Crystal, Space group, System, Theory, Remark, Calculated smallest direct gap [eV], experiment
Zr2TiGeO8(010) surface, #44, 9.9 Å thick film, hybrid DFT (HSE06), -, 3.472, -
Ba2CaB2S6(100) surface, #12, 5.0 Å thick film, PBEsol+D3, -, 2.449, -
Ga2Al3PAs4, #44, -, hybrid DFT (HSE06), -, 2.059, -
MgCd4S2Te3(11-20) surface, #160, 6.6 Å thick film, hybrid DFT (HSE06), -, 2.465, -
AgHg2AlS4(100) surface, #121, 14.4 Å thick film, vdW-DF3-opt1, -, 1.024, -
Cd2SSe, I41/amd, "(110) surface, 7.8 Å film", DFT (LDA), doubtful: the gap is so narrow that the bands may be crossed or inverted, 0.033, -
Cs2Li3I5, C2/m, -, hybrid DFT (HSE06), -, 4.855, -
WSSe, #58, "two-dimensional structure, 2-layer-thick film", rev-vdW-DF2, -, 1.528, "WSSe (alloy, P63/mmc): optical gap = 1.77 eV (1 layer, micro-photoluminescence peak)"
In3Ga2P2As3, Cm, "(010) surface, 6.2 Å film", HISS, -, 1.613, -
Ga2AlP2Sb(010) surface, #8, 4.0 Å thick film, hybrid DFT (HSE06), -, 2.517, -
PbSn2Te3, Immm, "(010) surface, 9.5 Å film", hybrid DFT (HSE06), -, 0.810, -
SrS3, #41, -, rSCAN, -, 1.351, -
SrCuSF(100) surface, #129, 9.7 Å thick film, DFT (r2SCAN), -, 1.963, bulk SrCuSF (P4/nmm): band gap = 3.1 eV
SnZnS2, #8, "two-dimensional structure, 2-layer-thick film", HSE06+D3, -, 2.977, -
NiSiSe, #29, -, GW (G0W0@r2SCAN), -, 1.015, -
Mg3ZnO4(100) surface, #44, 5.2 Å thick film, hybrid DFT (HSE06), -, 3.798, -